{"formula": "Na4SiO4", "sg": "P-1", "xc": "the RPA on the volume (on PBEsol's orbitals)", "equilibrium volume V0 within the random phase approximation (RPA) [A^3/atom]": 12.79, "observed": "volume 12.71 Å³/atom (diffraction)"}
{"formula": "Ba2WO5", "sg": "P1", "xc": "an optimally tuned hybrid (PBE-based, with a spin-orbit correction)", "calculated band gap indirectness (E_dir − Eg) from the optimally tuned hybrid [eV]": 0.14}
{"formula": "ScV3O9", "sg": "C2/c", "xc": "HSE06 hybrid DFT", "calculated electronic band gap [eV]": 4.21}
{"formula": "stannite BeCu2S4Sn", "case": "(112) face", "xc": "r2SCAN meta-GGA", "remark": "may be polar", "surface energy γ [J/m2]": 0.51}
{"formula": "LaMnRhSi2", "sg": "I-4m2, #119", "xc": "r2SCAN meta-GGA", "maximum local magnetic moment [Bohr magnetons]": 3.39, "net magnetization [T]": 0.00, "magnitude of the spin polarization at the Fermi level [%]": 0.00, "magnetic energy difference ΔE = E_other − EFM (lowest-energy other order) [meV per magnetic atom]": -64}
{"formula": "KAgF4 (potassium tetrafluoroargentate(III))", "sg": "I4/mcm, #140", "xc": "r2SCAN meta-GGA", "ΔEf [eV per atom]": -1.93}
{"formula": "Fe2ScSi2", "sg": "I4/mmm, #139", "case": "(001) face", "xc": "r2SCAN meta-GGA", "work function [eV]": 3.26}
{"formula": "AsCd2Ge2P3", "sg": "C2, #5", "case": "(30-1) face", "xc": "r2SCAN meta-GGA", "surface energy γ [J/m2]": 0.70}
{"formula": "Mg3ZnO4", "sg": "Cm", "xc": "r2SCAN meta-GGA", "ΔEf [eV per atom]": -2.56}
{"formula": "MoO2Sc", "sg": "C2/c, #15", "xc": "r2SCAN+U", "elastic shear modulus [GPa]": 64, "Young's modulus E [GPa]": 167}
{"formula": "Ba3SrI8", "sg": "I4/mmm", "xc": "the RPA on formation and cohesion (on r2SCAN's orbitals)", "RPA cohesive energy [eV per atom]": 3.41, "formation energy E_f at the RPA level [eV per atom]": -2.05}
{"formula": "La6FeTl2", "sg": "C2/m", "xc": "r2SCAN meta-GGA", "ΔEf [eV per atom]": -0.24}